PtRu₃ (space group Imm2, no. 44), [100]–[010] shear strain: +4.5%
functional: DFT-PBEsol
density of electronic states g(E) within roughly 0.2 eV on either side of the Fermi level: 1.044 states/eV per atom
average electron speed at the Fermi level: 3.913 10⁵ m/s
strain-induced change in total energy: 10.48 meV atom⁻¹
shear stress: 5.469 GPa

NiTeMoO₆ (space group P2₁2₁2, no. 18)
functional: rVV10
remark: not the ground state; without LO-TO splitting
highest optical phonon frequency at Γ: 921 cm^-1

Sr₁₀N₄SeS₃ (space group P1, no. 1)
functional: DFT-HSE06
mass per unit volume: 4.022 g/cm3
mean distance to the closest neighbouring atom: 2.646 angstrom
a: 7.423 angstrom
lattice constant b: 7.451 angstrom
unit-cell edge length c: 9.465 angstrom
mean radius of the first coordination shell around the strontium site: 2.865 angstrom

VBr₃ (vanadium(III) bromide) (space group C2/m, no. 12), ↑↓↑↓ spin stacking of (100) planes
functional: DFT-r2SCAN
remark: doubtful: it includes the strain energy of another functional's geometry
ΔE with respect to the FM-initialized state: -17.75 meV per V atom

SrCF (space group C2/m, no. 12)
functional: DFT-PBEsol
volume: 17.3 A^3/atom

CdNaRbTe₂ (space group Cm, no. 8)
functional: DFT-HSE06
remark: doubtful: it includes the strain energy of another functional's geometry
energy difference ΔE with respect to the I4̄m2 ordered configuration: 2.441 meV atom⁻¹

CoSe (cobalt(II) selenide) (space group Fm3̄m, no. 225)
functional: DFT-r2SCAN
volume: 14.8 A^3/atom
measured: CoSe (P63/mmc): volume = 15.12 Å³/atom (diffraction)

N (nitrogen) (space group P6₃/mmc, no. 194), +2% (0001) biaxial strain
functional: GLLB-SC
remark: doubtful: the differences between the cells may be largely numerical noise or rounding
me*: 2.10 m_e

Al5PSb4 (space group I-4), at 1.5 GPa
functional: DFT-PBEsol
remark: doubtful
me*: 0.32 m_e

Pd₂SmLiP₂ (space group P3̄m1, no. 164)
functional: DFT-PBEsol
total magnetic moment per atom: 0.92 Bohr magnetons per atom

SnAlAgO₄ (space group I4̄, no. 82)
functional: DFT-r2SCAN
volume: 15.8 A^3/atom

Rb2CaZn2S4 (space group C2/m)
functional: DFT-PBEsol
remark: without LO-TO splitting
highest optical phonon frequency at Γ: 325 cm^-1